DFT results

We ran rVV10 on colquiriite-type LiSrAlF₆ and found that its theoretical direct gap Eg^dir is 7.09 eV. Experimentally, LiSrAlF6 (P-31c) has an optical gap of 10.4 eV (optical absorption edge).

When delta-Y2S3 (space group P21/m) is calculated with r2SCAN+D4, the theoretical direct gap Eg^dir is 1.85 eV. Measurements on Y2S3 (P21/m) find a band gap of 2.58 eV (monoclinic).

When defect chalcopyrite CdIn2Te4 (space group I-4) (on the r2SCAN+rVV10 structure) is calculated with G0W0@HSE06, the theoretical direct gap Eg^dir is 1.99 eV. Experimentally, it has a smallest direct gap of 1.25 eV.

We ran vdW-DF-cx on AlN and found that its theoretical direct gap Eg^dir is 4.16 eV. Measurements on it find a band gap of 6.2 eV (2H, 300 K).

When defect chalcopyrite HgGa₂Se₄ (geometry optimized at the r²SCAN+rVV10 level) is calculated with QSGW with the vertex, the theoretical direct gap Eg^dir is 2.26 eV. Experiment gives HgGa2Se4 (I-4) a smallest direct gap of 1.95 eV (thiogallate, 300 K, optical).

We ran rev-vdW-DF2 on cubic Y₃Fe₅O₁₂ (space group Ia3̄d, no. 230) and found that its theoretical direct gap Eg^dir is 0.67 eV. In experiments on Y3Fe5O12 (Ia-3d), the band gap is 2.8 eV.

We ran vdW-DF-cx on monoclinic Ba₂V₄Te₃O₁₈ (space group C2/c, no. 15) and found that its theoretical direct gap Eg^dir is 2.83 eV.

We ran G0W0@r2SCAN on orthorhombic In₂Te₃ (space group Imm2, no. 44) (geometry optimized at the r²SCAN+rVV10 level) and found that its theoretical direct gap Eg^dir is 1.18 eV. Measurements on In2Te3 (F-43m) find a smallest direct gap of 1.14 eV (298 K).

We ran G0W0@PBE on KAg2PS4 (space group I-42m) (on the r2SCAN structure) and found that its theoretical direct gap Eg^dir is 3.04 eV.

When monoclinic InBr₃ (space group C2/m, no. 12) is calculated with AM05 (remark: it relaxed far from the starting structure), the theoretical direct gap Eg^dir is 3.05 eV.

We ran HSEsol on α-TeO₂ (space group P4₁2₁2, no. 92) and found that its theoretical direct gap Eg^dir is 4.24 eV. In the lab, TeO2 (P41212) shows a smallest direct gap of 3.79 eV (alpha-TeO2 (paratellurite), powder, diffuse reflectance spectroscopy).

We ran B3LYP on monoclinic WO₂ (space group P2₁/c, no. 14) and found that its theoretical direct gap Eg^dir is 0.75 eV.

We ran vdW-DF2 on Tl2Hg3Te4 (space group C2/c) and found that its theoretical direct gap Eg^dir is 0.70 eV. Experimentally, it has an optical gap of 0.9 eV (at an unstated temperature).

We ran G0W0@r2SCAN+U on monoclinic NiWO₄ (space group P2/c, no. 13) (after r2SCAN+U structural relaxation) and found that its theoretical direct gap Eg^dir is 4.27 eV. Measurements on NiWO4 (P2/c) find a smallest direct gap of 3.0 eV (nanostructure, UV-Vis-NIR absorbance).

When CaAl4O7 (space group C2/c) is calculated with optB86b-vdW, the theoretical direct gap Eg^dir is 4.10 eV.

We ran QSGW on tetragonal TlInTe₂ (geometry optimized at the r²SCAN+rVV10 level) and found that its theoretical direct gap Eg^dir is 1.60 eV.

When SbSBr (space group Pnma) (on the r2SCAN+rVV10 structure) is calculated with PBEsol-1/2, the theoretical direct gap Eg^dir is 2.85 eV. When SbSBr (Pnma) is measured, the band gap is 2.22 eV.

We ran BLYP on orthorhombic BaFe₂Se₃ (space group Pnma, no. 62) and found that its theoretical direct gap Eg^dir is 0.54 eV. In experiments on it, the band gap is 0.25 eV (single crystal, 300 K, optical conductivity onset from reflectivity).

We ran QSGW on NaInTe2 (space group I4/mcm) (on the r2SCAN+rVV10 structure) and found that its theoretical direct gap Eg^dir is 2.19 eV.

We ran QSGW on 1T-PtS₂ (geometry optimized at the r²SCAN+rVV10 level) and found that its theoretical direct gap Eg^dir is 1.58 eV.

We ran PBE+D3 on rhombohedral PrAlO₃ (remark: 4f levels left out) and found that its theoretical direct gap Eg^dir is 4.12 eV.

When orthorhombic ZnSb (geometry optimized with r2SCAN) is calculated with LAK, the theoretical direct gap Eg^dir is 0.82 eV.

When orthorhombic Cs₂Cd₃Te₄ (space group Ibam, no. 72) is calculated with r2SCAN0, the theoretical direct gap Eg^dir is 3.42 eV. As measured, it has a band gap of 2.45 eV (direct).

We ran r2SCAN0 on monoclinic AlVTe₂O₈ (space group P2₁/c, no. 14) (geometry optimized at the r²SCAN+rVV10 level) and found that its theoretical direct gap Eg^dir is 4.90 eV. As measured, AlVTe2O8 (P21/c) has a band gap of 2.9 eV (UV-vis diffuse reflectance).